Computed values

crystal & symmetry & system & theory & result & expt. \\
\hline
V$_2$PdF$_{12}$ & No. 148 & - & r²SCAN+U+rVV10 & sliding barrier ΔE$_{slide}$ 1.45 meV/Å² & - \\
LiMgScTeO6 & R3 & - & DFT-r2SCAN & rigidity modulus 90 GPa; Young's modulus (Y) 224 GPa & - \\
Mg9In2O12 & C2/m & - & HSEsol & volume 10.0 Å^3/atom & - \\
Cd$_2$SiS$_4$ & No. 62 & - & evGW0 from r²SCAN & minimum direct band gap (evGW0) 3.24 eV & - \\
Mg$_2$Ge$_3$O$_8$ & No. 212 & ion: Cu, by: interstitial, directions: 1 & a learned potential (on structures that it relaxed and DFT didn't) & copper interstitial migration energy along the most favorable pathway (machine-learning potential) 2.73 eV & - \\
Zn$_2$SbI & No. 122 & lithium at the zinc position (Li$_\text{Zn}$) & the study of a defect (r²SCAN+rVV10, against HSE06's band edges) & dopant formation energy at mid-gap 0.91 eV & - \\
BaSr2Ca2Si2N6 & C2/c & - & G0W0 with spin-orbit coupling & calculated band gap E$_g$ 3.11 eV & - \\
Ni8Cu3Ga4Ge2Si2 & Amm2 & - & DFT-r2SCAN & E$_f$ -0.23 eV/atom & - \\
Hf$_2$AlLiN$_4$ & No. 7 & (121) face & DFT-r2SCAN & E$_{surf}$ 1.57 J/m2 & - \\
Th2O2S & I4/mmm & (101) surface & DFT-r2SCAN & WF 3.03 eV & - \\
Ta$_4$RuTe$_4$ & No. 124 & - & DFT-r2SCAN & volumetric mass density 7.69 g/cm³; energy relative to competing phases 25 meV/atom; E$_{coh}$ 5.63 eV/atom; total DOS at the Fermi energy 0.49 per eV per atom & - \\
BaNi2(AsO4)2 & R-3 & - & r²SCAN+U+rVV10 & net magnetic moment μ 0.00 Bohr magnetons per atom & - \\
Rb2Ta2WTeO12 & C2/m & - & DFT-r2SCAN & volumetric mass density 6.26 g/cm³; energy relative to competing phases 3 meV/atom; E$_{coh}$ 5.85 eV/atom & - \\
normal spinel magnesium aluminate & - & (100) face & DFT-r2SCAN & depth of the conduction band minimum below the vacuum level in semilocal DFT 0.50 eV; ionisation potential from a semi-local functional 6.73 eV & - \\
rhombohedral lanthanum ferrite & No. 167 & - & DFT-HSE06 & volume 12.1 Å^3/atom & LaFeO3 (Pnma): volume = 12.14 Å³/atom (275 K, diffraction) \\
CuNa$_2$P & No. 63 & - & DD-r²SCANH with spin-orbit coupling & offset of the lowest direct gap above the band gap computed with DD-r²SCANH 0.19 eV & - \\